monoclinic Hf₁₂Sn₃IrO₃₂ [C2, #5] was studied in r2SCAN (remark: the magnetic order is undecided), where its site magnetic moment (max.) equals 0.49 Bohr magnetons, its μ_0M_s equals 0.02 T and its energy advantage of parallel spin alignment over the best alternative arrangement equals 0.0 meV per magnetic atom.
Within r2SCAN+U, Ca16V15MoO48 [P-1] (remark: the magnetic order is undecided) is found to have a site magnetic moment (max.) of 1.20 Bohr magnetons, a μ_0M_s of 0.12 T and an energy advantage of parallel spin alignment over the best alternative arrangement of -3 meV per magnetic atom.
Within r2SCAN, DyMo4Tc2Se8 [P-1] (remark: 4f moments left out; the magnetic order is undecided) is found to have a site magnetic moment (max.) of 0.11 Bohr magnetons, a μ_0M_s of 0.02 T, a magnitude of the spin polarization at the Fermi level of 19 % and an energy advantage of parallel spin alignment over the best alternative arrangement of 0.0 meV per magnetic atom.
Within r2SCAN, tetragonal Ca₃Ru₂O₇ [I4/mmm, #139] (remark: the magnetic order is undecided) is found to have a site magnetic moment (max.) of 1.11 Bohr magnetons, a μ_0M_s of 0.32 T, a magnitude of the spin polarization at the Fermi level of 86 % and an energy advantage of parallel spin alignment over the best alternative arrangement of 0.0 meV per magnetic atom. In experiments on Ca3Ru2O7 (Cmc21), the ordered moment is 1.8 μB (for Ru, give or take 0.2, at 3.5 K, by neutron diffraction, on a single crystal).
orthorhombic Y₃Ni [Pnma, #62] was studied in r2SCAN, where its site magnetic moment (max.) equals 0.08 Bohr magnetons, its μ_0M_s equals 0.08 T, its magnitude of the spin polarization at the Fermi level equals 3 % and its energy advantage of parallel spin alignment over the best alternative arrangement equals 7 meV per magnetic atom.
Within r2SCAN, tetragonal Ir₂Al₃ [I4/mmm, #139] (remark: the magnetic order is undecided) is found to have a site magnetic moment (max.) of 0.34 Bohr magnetons, a μ_0M_s of 0.13 T, a magnitude of the spin polarization at the Fermi level of 33 % and an energy advantage of parallel spin alignment over the best alternative arrangement of 2 meV per magnetic atom.
Within r2SCAN, tetragonal Fe₄CoSiB₂ [I4/mcm, #140] is found to have a site magnetic moment (max.) of 2.27 Bohr magnetons, a μ_0M_s of 1.52 T, a magnitude of the spin polarization at the Fermi level of 54 % and an energy advantage of parallel spin alignment over the best alternative arrangement of 24 meV per magnetic atom. When Fe4CoSiB2 (alloy, tetragonal Cr5B3 type, I4/mcm) is measured, the saturation moment per atom is 0.905 μB (5 K, SQUID magnetometry).
Within r2SCAN, orthorhombic Li₂FePd₃ [Cmmm, #65] is found to have a site magnetic moment (max.) of 3.48 Bohr magnetons, a μ_0M_s of 0.58 T, a magnitude of the spin polarization at the Fermi level of 43 % and an energy advantage of parallel spin alignment over the best alternative arrangement of 23 meV per magnetic atom.
Within r2SCAN+rVV10, anti-Th3P4-type Gd₄Bi₃ is found to have a site magnetic moment (max.) of 7.41 Bohr magnetons, a μ_0M_s of 1.72 T, a magnitude of the spin polarization at the Fermi level of 100 % and an energy advantage of parallel spin alignment over the best alternative arrangement of 97 meV per magnetic atom.
cubic Mg₃Hg₁₂TiS₁₆ [I4̄3m, #217] was studied in r2SCAN+rVV10 (remark: the magnetic order is undecided), where its site magnetic moment (max.) equals 1.07 Bohr magnetons, its μ_0M_s equals 0.02 T, its magnitude of the spin polarization at the Fermi level equals 83 % and its energy advantage of parallel spin alignment over the best alternative arrangement equals 2 meV per magnetic atom.
Within r2SCAN, RbFe2P2 [I4/mmm] is found to have a site magnetic moment (max.) of 2.63 Bohr magnetons, a μ_0M_s of 0.00 T and an energy advantage of parallel spin alignment over the best alternative arrangement of -274 meV per magnetic atom.
Tl2CoF4 [I4/mmm] was studied in r2SCAN, where its site magnetic moment (max.) equals 2.57 Bohr magnetons, its μ_0M_s equals 0.00 T and its energy advantage of parallel spin alignment over the best alternative arrangement equals -52 meV per magnetic atom.